DFT results

formula & space group & case & method & result & experiment \\
\hline
AsO2 & C2/m, #12 & - & TPSS & theoretical lowest direct band-gap energy E_dir 2.889 eV & - \\
MgCd4Zn3S8 & P3m1 & +0.8% uniaxial strain along [0001] & HSE06 hybrid DFT & theoretical lowest direct band-gap energy E_dir 2.340 eV & - \\
ScAlN2 & C2/m, #12 & - & DFT (PBEsol) & theoretical lowest direct band-gap energy E_dir 1.618 eV & - \\
InRhF6 & R-3, #148 & - & HSE06 hybrid DFT & theoretical lowest direct band-gap energy E_dir 3.852 eV; directionally averaged hole effective mass (harmonic mean) 4.719 m_0 & - \\
Rb3SeO4F & I4/mcm, #140 & on the lattice of K3SeO4F & vdW-DF2 & theoretical lowest direct band-gap energy E_dir 4.503 eV & - \\
AsNi2GaO6 & R3, #146 & on the lattice of SbNi2GaO6 & evGW0@r2SCAN & theoretical lowest direct band-gap energy E_dir 2.369 eV & - \\
Cd4SSe2Te & P-4m2, #115 & - & PBEsol+D3(BJ) & theoretical lowest direct band-gap energy E_dir 0.355 eV & - \\
ZnGaAsS & R3m, #160 & -0.8% biaxial strain in the (0001) plane & r2SCANh & theoretical lowest direct band-gap energy E_dir 1.950 eV & - \\
ScOF & Pmmn, #59 & - & TPSS & theoretical lowest direct band-gap energy E_dir 4.962 eV & - \\
MgZn4O5 & Immm, #71 & +1% biaxial strain in the (001) plane & HSE06 hybrid DFT & theoretical lowest direct band-gap energy E_dir 3.002 eV & Zn0.8Mg0.2O (alloy, Fm-3m): smallest direct gap = 4.73 eV (film, abstract says band gap) \\
B4P3As & I-42m, #121 & -2% uniaxial strain along [001] & GW (G0W0 from HSE06) & theoretical lowest direct band-gap energy E_dir 1.917 eV & - \\
PtTl2F6 & P-3m1, #164 & +1.5% uniaxial strain along [1-100] & r2SCANh & theoretical lowest direct band-gap energy E_dir 3.614 eV; median of the energy distribution of optical transitions 8.202 eV & - \\